Calculations on Pb$_2$(BO$_3$)F (P6$_3$/m, #176) with DFT-r2SCAN yield a r2SCAN gap without the coupling of 3.78 eV.

Calculations on Cs3IrF6 (C2/m) with DFT-r2SCAN yield a r2SCAN gap without the coupling of 3.08 eV.

Calculations on BaBiSbO$_6$ (P$\bar{3}$1c, #163) with DFT-r2SCAN yield a r2SCAN gap without the coupling of 2.37 eV.

Calculations on In$_2$SbP (Cm, #8) with DFT-r2SCAN yield a r2SCAN gap without the coupling of 0.24 eV.

Calculations on the rubidium strontium protactinium oxide Rb$_3$Sr$_2$PaO$_6$ (C2/m, #12) with DFT-r2SCAN yield a r2SCAN gap without the coupling of 3.84 eV.

With DFT-r2SCAN, we obtain for CdZn$_2$(BO$_3$)$_2$ (P1, #1) a r2SCAN gap without the coupling of 2.82 eV.

Calculations on LiLuP$_2$S$_6$ (C2/c, #15) with DFT-r2SCAN yield a r2SCAN gap without the coupling of 3.16 eV.

With DFT-r2SCAN, we obtain for Zr(HPO3)2 (P-3m1) a r2SCAN gap without the coupling of 4.87 eV.

With DFT-r2SCAN, we obtain for C$_{10}$H$_{10}$CaO$_8$S$_2$ (P$\bar{1}$, #2) a r2SCAN gap without the coupling of 3.06 eV.

Calculations on the zinc beryllium sulfide ZnBeS$_2$ (Pmn2$_1$, #31) with DFT-r2SCAN yield a r2SCAN gap without the coupling of 3.30 eV.

With DFT-r2SCAN, we obtain for C10H6Te2 (P-1) a r2SCAN gap without the coupling of 2.09 eV.

Calculations on Ag$_2$Se (silver selenide) (Pnma, #62) with DFT-r2SCAN yield a r2SCAN gap without the coupling of 0.08 eV. In experiments on Ag2Se (P212121), the band gap is 0.15 eV.